Experiment gives unstrained Bi3S3O2 (I4/mmm) a volume of 20.31 Å³/atom (diffraction). r2SCAN+D4 predicts that Bi$_{3}$S$_{3}$O$_{2}$ in I4/mmm (+0.8% biaxial strain in the (001) plane) has a volume of 20.8 Å3/atom. PET-OMat-S (machine-learned potential) predicts that CaCu2As2 in P-3m1 has a volume of 19.5 Å3/atom. r2SCAN predicts that TaNb$_{2}$P$_{3}$ in I4$_{1}$md has a lowest optical phonon frequency at Γ (imaginary shown as negative) of 63.74 cm⁻¹. PBEsol predicts that Rh$_{3}$Cu$_{6}$InSn$_{2}$ in C2/m (+1.5% shear strain between [010] and [100]) has a density of states N(E) averaged over approximately E$_{F}$ ± 0.4 eV of 0.367 states/eV per atom, an elastic strain energy of 0.725 meV/atom and a shear stress τ of 1.105 GPa. PBEsol gives Al$_{3}$PAsSb in C222 (-1% uniaxial strain along [010]) an elastic strain energy of 0.494 meV/atom and a uniaxial normal stress (compression negative) of -0.631 GPa. LDA predicts that MgCoSb in F$\bar{4}$3m (remark: without LO-TO splitting) has a highest-frequency Γ mode without LO–TO splitting of 272 cm⁻¹. CHGNet 0.3.0+D3(BJ) (machine-learned potential) gives ordered CdSe$_{0.5}$Te$_{0.5}$ in R3m (-1% uniaxial strain along [0001]) an elastic strain energy of 0.137 meV/atom and a uniaxial normal stress (compression negative) of -0.086 GPa. SevenNet-0+D3(BJ) (machine-learned potential) predicts that B3 BeS has a volume of 14.0 Å3/atom.